Calculated properties

r2SCAN+rVV10 gives La2Sb2TeS [P4mm] a states at Fermi level with spin-orbit coupling of 0.09 per eV per atom.

r2SCAN+U predicts that CrTa2O5N [P1] has a sizes of spin moments (with spin-orbit coupling, Cr) of 2.44 μB.

r²SCAN gives AlCo2Nd2 [Immm] a net moment without 4f moments of 2.35 μB per formula unit, a magnetisation without 4f moments of 0.27 T and a spin polarisation at Fermi level percent without 4f moments of -9.

HSE gives ilmenite-type magnesium metagermanate a calculated least direct gap of 6.08 eV and a calculated band gap with spin-orbit coupling of 5.94 eV. As measured, MgGeO3 (Pbca) has an optical gap of 5.68 eV (polycrystal, 295 K, diffuse reflectance).

r²SCAN predicts that AgPdMgBa [R3m] has an interband ε2 (3 eV) of 6.4 and an interband ε2 (5 eV) of 2.6.

r2SCAN+rVV10 predicts that C9H7BrN2O4 [P21] has a mean Bader basin volume (C) of 9.0 Å³, a mean Bader basin volume (H) of 5.2 Å³, a mean Bader basin volume (O) of 16.7 Å³, a mean Bader basin volume (N) of 10.9 Å³ and a mean Bader basin volume (Br) of 36.3 Å³.

r2SCAN+rVV10 shifted to the HSE06 gap predicts that K2AuAt [P21/m] has a refractive index at 589 nm (at 3° from c) of 2.27, a refractive index at 589 nm (nearly perpendicular to the bc plane) of 2.51 and a refractive index at 589 nm (along b) of 3.51.

r²SCAN predicts that AuPdYCa [Amm2] has an energy of formation of -0.85 eV/atom.